DFT results

[DFT (PBEsol)] MoCo2Al [P4/mmm], on the lattice of TiCo2Al (remark: doubtful): G_Hill = 69.10 GPa, Young's modulus (Voigt–Reuss–Hill average) = 189.4 GPa, C33 = 234.0 GPa, Poisson's ratio (Voigt–Reuss–Hill average) = 0.371, polycrystalline longitudinal elastic wave velocity v_l = 6.340 km s⁻¹, isotropic aggregate V_S = 2.875 km s⁻¹
[MACE-MPA-0 (machine-learned potential)] tetragonal CuRuTi2 [No. 123]: G_Hill = 55.39 GPa, Young's modulus (Voigt–Reuss–Hill average) = 147.2 GPa, C11 = 226.3 GPa, C12 = 125.2 GPa, C13 = 114.5 GPa, C33 = 160.1 GPa
[SevenNet-0 (machine-learned potential)] YMoPt2 [Amm2] (remark: doubtful: it relaxed to a cell whose proportions differ from the given one's by over 8%): G_Hill = 41.87 GPa, Young's modulus (Voigt–Reuss–Hill average) = 115.7 GPa, Poisson's ratio (Voigt–Reuss–Hill average) = 0.381, polycrystalline longitudinal elastic wave velocity v_l = 4.137 km s⁻¹, isotropic aggregate V_S = 1.813 km s⁻¹, θ_D from the mean sound velocity = 229.5 K
[DFT (PBEsol)] Ga3PAsSb [Imm2]: G_Hill = 40.25 GPa, Young's modulus (Voigt–Reuss–Hill average) = 100.5 GPa, Poisson's ratio (Voigt–Reuss–Hill average) = 0.248, Vickers hardness H_V from an empirical formula = 6.077 GPa, polycrystalline longitudinal elastic wave velocity v_l = 4.841 km s⁻¹
[MACE-MPA-0 (machine-learned potential)] monoclinic GeHf2O6 [No. 5]: G_Hill = 12.62 GPa, Young's modulus (Voigt–Reuss–Hill average) = 31.50 GPa, Poisson's ratio (Voigt–Reuss–Hill average) = 0.247, polycrystalline longitudinal elastic wave velocity v_l = 2.822 km s⁻¹, isotropic aggregate V_S = 1.635 km s⁻¹, θ_D from the mean sound velocity = 197.3 K
[DFT (PBE)] MgZnTe2 [R3m]: G_Hill = 14.37 GPa, Young's modulus (Voigt–Reuss–Hill average) = 38.09 GPa, C11 = 61.13 GPa, C12 = 27.32 GPa, C13 = 22.06 GPa
[DFT (PBEsol)] monoclinic GaInSb2 [No. 8], chemically ordered, P1 (remark: doubtful): G_Hill = 23.31 GPa, Young's modulus (Voigt–Reuss–Hill average) = 59.92 GPa, Poisson's ratio (Voigt–Reuss–Hill average) = 0.285, Vickers hardness H_V from an empirical formula = 3.520 GPa, polycrystalline longitudinal elastic wave velocity v_l = 3.710 km s⁻¹, isotropic aggregate V_S = 2.033 km s⁻¹
[PET-OMAD-S (machine-learned potential)] tetragonal TiMoN2 [No. 123]: G_Hill = 116.1 GPa, Young's modulus (Voigt–Reuss–Hill average) = 308.4 GPa, C11 = 438.4 GPa, C12 = 309.6 GPa, C13 = 146.3 GPa, C33 = 611.3 GPa
[PET-OMAD-S (machine-learned potential)] W3ZrGeSi7 [I4mm]: G_Hill = 134.4 GPa, Young's modulus (Voigt–Reuss–Hill average) = 325.5 GPa, C11 = 379.1 GPa, C12 = 54.54 GPa, C13 = 105.6 GPa, C33 = 405.5 GPa
[DFT (PBEsol)] wurtzite gallium arsenide [No. 186]: G_Hill = 42.80 GPa, Young's modulus (Voigt–Reuss–Hill average) = 106.5 GPa, energy relative to zinc blende = 11.48 meV atom⁻¹, Poisson's ratio (Voigt–Reuss–Hill average) = 0.245, Vickers hardness H_V from an empirical formula = 6.462 GPa; vs measured: GaAs (F-43m): shear modulus = 47 GPa (polycrystal, 298 K), Poisson's ratio = 0.24; GaAs (phase not stated): Knoop hardness = 750 kgf/mm² (single crystal, 25 g indentation load); GaAs (zincblende, F-43m): Young's modulus = 120 GPa
[EAM (force field)] cubic TiCo [No. 221] (remark: not the ground state): G_Hill = 29.99 GPa, Young's modulus (Voigt–Reuss–Hill average) = 83.50 GPa, C11 = 132.6 GPa, C12 = 127.3 GPa, C44 = 87.65 GPa; vs measured: shear modulus = 54 GPa, Young's modulus = 143 GPa, C11 = 203 GPa (rectangular parallelepiped resonance), C12 = 129 GPa (rectangular parallelepiped resonance), C44 = 68 GPa (rectangular parallelepiped resonance)
[PET-OMat-S (machine-learned potential)] InGaN2 [P3m1], on the lattice of InAlN2: G_Hill = 70.28 GPa, Young's modulus (Voigt–Reuss–Hill average) = 185.1 GPa, C11 = 264.4 GPa, C12 = 119.3 GPa, C13 = 107.7 GPa, C33 = 323.1 GPa
[MACE-MPA-0 (machine-learned potential)] orthorhombic AgNiCo2 [No. 25]: G_Hill = 53.46 GPa, Young's modulus (Voigt–Reuss–Hill average) = 143.1 GPa, Poisson's ratio (Voigt–Reuss–Hill average) = 0.338, polycrystalline longitudinal elastic wave velocity v_l = 4.873 km s⁻¹, isotropic aggregate V_S = 2.409 km s⁻¹, θ_D from the mean sound velocity = 344.0 K
[MACE-MPA-0 (machine-learned potential)] hexagonal Pt3Ti3GeSi2 [No. 174]: G_Hill = 67.14 GPa, Young's modulus (Voigt–Reuss–Hill average) = 177.1 GPa, C11 = 239.8 GPa, C12 = 104.3 GPa, C13 = 142.2 GPa, C33 = 212.9 GPa
[DFT (PBEsol)] orthorhombic Al8As7Sb [No. 25]: G_Hill = 37.69 GPa, Young's modulus (Voigt–Reuss–Hill average) = 95.73 GPa, Poisson's ratio (Voigt–Reuss–Hill average) = 0.270, Vickers hardness H_V from an empirical formula = 5.691 GPa, polycrystalline longitudinal elastic wave velocity v_l = 5.624 km s⁻¹
[DFT (PBE)] CdZnSSe [R3m]: G_Hill = 21.42 GPa, Young's modulus (Voigt–Reuss–Hill average) = 56.90 GPa, C11 = 88.08 GPa, C12 = 39.82 GPa, C13 = 35.29 GPa
[MACE-MPA-0 (machine-learned potential)] trigonal TiSi3C4 [No. 156]: G_Hill = 109.0 GPa, Young's modulus (Voigt–Reuss–Hill average) = 276.4 GPa, C11 = 369.4 GPa, C12 = 134.2 GPa, C13 = 101.2 GPa, C33 = 369.3 GPa
[PET-OMat-S (machine-learned potential)] zinc-blende InAs [F-43m]: G_Hill = 26.13 GPa, Young's modulus (Voigt–Reuss–Hill average) = 66.56 GPa, E − E_WZ = -3.08 meV atom⁻¹; vs measured: shear modulus = 30.5 GPa (isotropic average), Young's modulus = 74 GPa
[PET-OMAD-S (machine-learned potential)] Cs2SnGeI6 [P4/m]: G_Hill = 9.06 GPa, Young's modulus (Voigt–Reuss–Hill average) = 23.32 GPa, C11 = 28.34 GPa, C12 = 18.08 GPa, C13 = 6.97 GPa, C33 = 43.41 GPa
[DFT (PBE)] ScAlN2 [P4/mmm]: G_Hill = 166.2 GPa, Young's modulus (Voigt–Reuss–Hill average) = 395.8 GPa, C11 = 462.1 GPa, C12 = 50.82 GPa, C13 = 130.7 GPa
[MACE-MPA-0 (machine-learned potential)] trigonal ZrHf5C2N4 [No. 164]: G_Hill = 158.5 GPa, Young's modulus (Voigt–Reuss–Hill average) = 398.4 GPa, C11 = 483.1 GPa, C12 = 166.1 GPa, C13 = 175.0 GPa, C33 = 460.7 GPa
[optB88-vdW] tetragonal ZnSnO2 [No. 99] (remark: doubtful: the cell is unstable against strain in DFT): G_Hill = 17.16 GPa, Young's modulus (Voigt–Reuss–Hill average) = 45.68 GPa, C11 = 108.2 GPa, C12 = 96.98 GPa, C13 = 23.48 GPa, C33 = 31.15 GPa
[PET-OMAD-S (machine-learned potential)] orthorhombic TiZrHf3N5 [No. 44]: G_Hill = 144.5 GPa, Young's modulus (Voigt–Reuss–Hill average) = 362.4 GPa, Poisson's ratio (Voigt–Reuss–Hill average) = 0.254, polycrystalline longitudinal elastic wave velocity v_l = 6.267 km s⁻¹, isotropic aggregate V_S = 3.599 km s⁻¹, θ_D from the mean sound velocity = 533.8 K
[DFT (PBEsol)] tetragonal Al3As2Sb [No. 119], same cell size and shape as Ga3As2Sb: G_Hill = 35.00 GPa, Young's modulus (Voigt–Reuss–Hill average) = 89.86 GPa, C11 = 123.8 GPa, C12 = 31.31 GPa, C13 = 53.58 GPa
[DFT (r2SCAN)] tetragonal GaBa2SbO6 [No. 123]: G_Hill = 99.48 GPa, Young's modulus (Voigt–Reuss–Hill average) = 243.5 GPa, C11 = 290.9 GPa, C12 = 100.0 GPa, C13 = 92.71 GPa
[PET-OMat-S (machine-learned potential)] hexagonal WSiC2 [No. 186]: G_Hill = 82.66 GPa, Young's modulus (Voigt–Reuss–Hill average) = 220.2 GPa, C11 = 325.9 GPa, C12 = 189.1 GPa, C13 = 119.0 GPa, C33 = 464.7 GPa
[DFT (PBE)] orthorhombic ZrGe2SiO8 [No. 47]: G_Hill = 111.1 GPa, Young's modulus (Voigt–Reuss–Hill average) = 282.1 GPa
[PET-OMat-S (machine-learned potential)] rock-salt TiN [Fm-3m]: G_Hill = 153.2 GPa, Young's modulus (Voigt–Reuss–Hill average) = 388.3 GPa, C11 = 531.4 GPa, C12 = 151.8 GPa, C44 = 132.9 GPa, Poisson's ratio (Voigt–Reuss–Hill average) = 0.268; vs measured: shear modulus = 173 GPa (Brillouin scattering), Young's modulus = 350 GPa, C11 = 625 GPa (cubic), C12 = 165 GPa (cubic), C44 = 170 GPa (cubic), Poisson's ratio = 0.22 (ceramic)
[MACE-MPA-0 (machine-learned potential)] Ga3Al3P5As [P3m1]: G_Hill = 42.17 GPa, Young's modulus (Voigt–Reuss–Hill average) = 108.7 GPa, C11 = 142.8 GPa, C12 = 62.55 GPa, C13 = 45.63 GPa, C33 = 180.6 GPa
[CHGNet 0.3.0 (machine-learned potential)] CsCl-type ZnAu: G_Hill = 3.24 GPa, Young's modulus (Voigt–Reuss–Hill average) = 9.61 GPa, C11 = 102.5 GPa, C12 = 102.0 GPa, C44 = 9.58 GPa, Poisson's ratio (Voigt–Reuss–Hill average) = 0.484; vs measured: C11 = 147.4 GPa (single crystal, experiment), C12 = 126.3 GPa (single crystal, ultrasonic pulse echo), C44 = 66.6 GPa (single crystal, 0 K, resonant ultrasound spectroscopy)
[MACE-MPA-0 (machine-learned potential)] CrBiMoSb3 [Pm]: G_Hill = 36.17 GPa, Young's modulus (Voigt–Reuss–Hill average) = 90.46 GPa
[MACE-MPA-0+D3(BJ) (machine-learned potential)] rhombohedral YKS2 [No. 166], same cell size and shape as KBiS2: G_Hill = 26.01 GPa, Young's modulus (Voigt–Reuss–Hill average) = 62.66 GPa, C11 = 80.94 GPa, C12 = 17.44 GPa, C13 = 17.58 GPa, C33 = 55.66 GPa